Simulation summary

When Bi8 Ca8 Se32 Y7 Zr1 [C2/m] is calculated with HSEsol, the density ρ is 5.61 g/cm^3.
When Ga3 Os1 [P4$_2$/mnm] is calculated with r2SCAN+rVV10, the formation energy is -0.3 eV/atom. Experiment gives Ga3 Os1 (P42/mnm) a formation enthalpy of -110 kJ/mol (298 K, direct synthesis calorimetry).
When the (10-13) surface of Ta4Cu3 [P6/mmm] is calculated with r2SCAN, the specific surface energy is 2.5 J m-2.
We ran HSE06 on Ag2 F6 Se1 [P4$_2$/mnm] and found that its V/N is 17 Å^3/atom.
When the (102) face of C2 O1 Zr6 [Pnnm] is calculated with r2SCAN, the specific surface energy is 2.1 J m-2.
When Zn35NbO36 [Cm] is calculated with r2SCAN, the highest magnetic moment on any atom is 0.43 Bohr magnetons, the J$_s$ is 0.00 T and the spin polarization ratio at the Fermi energy (absolute value) is 0.00 %.
We ran the study of adsorption in HSE06 (starting from r2SCAN's structures) on the (110) face of N2 Sc1 Zr1 [P4/mmm] and found that its E$_{ads}$ of OH (HSE06) is -1.28 eV.
We ran HSE06 on Mg6 O8 V1 [Fm$\bar{3}$m] and found that its formation energy is -2.8 eV/atom.
We ran r2SCAN+rVV10 on the (112) face of Bi2 Sr1 Zn1 [I4/mmm] and found that its specific surface energy is 0.7 J m-2.
We ran r2SCANh on Ba1 Mg40 N32 Zn7 [Imm2] and found that its calculated bandgap is 1.6 eV.
When the (110) surface of SrAcCrO4 [I4mm] (sites: 1) is calculated with the study of adsorption in the RPA (on RPBE's orbitals and r2SCAN's structures), the ΔE$_{ads}$ of CO at the RPA level is -0.33 eV.
When Sn3 Zr5 [P6$_3$/mcm] is calculated with r2SCAN, the bulk elastic modulus is 111 GPa.